Computed values

compound  space group  case  observed  method  remark  theoretical E$_{g}$^dir [eV]
Bi2OS2  P4/nmm  +6.75% shear strain between [001] and [100]  Bi2OS2 (P4/nmm): optical gap 0.99 eV (from a Tauc plot that assumes a direct transition, at an unstated temperature, by diffuse reflectance, on a powder)  HSE12+SOC  -  0.712
cesium potassium hydride (CsK$_{3}$H$_{4}$)  I4/mmm, No. 139  at 3 GPa  -  DFT (PBEsol)  -  2.050
lanthanum hafnium oxide (La$_{2}$HfO$_{5}$)  C2/c, No. 15  -  -  PBE0+SOC  -  5.620
FI$_{2}$KSn  P2$_{1}$/m, No. 11  -1.5% biaxial strain in the (001) plane  -  GW (G₀W₀@r²SCAN)  -  4.133
indium gallium aluminum arsenide (In$_{2}$Ga$_{3}$AlAs$_{6}$)  Pmm2, No. 25  -  -  HISS  -  1.349
tin zinc selenide (SnZn$_{3}$Se$_{4}$)  R3m, No. 160  -  -  optB88-vdW  -  0.938
cadmium indium tin nitride (CdIn$_{2}$SnN$_{4}$)  I-42m, No. 121  -  -  HSEsol  -  0.601
mercury cadmium tin selenide (HgCdSn$_{2}$Se$_{4}$)  C2/m, No. 12  -  -  DFT (r2SCAN)  doubtful: the gap is so narrow that the bands may be crossed or inverted  0.594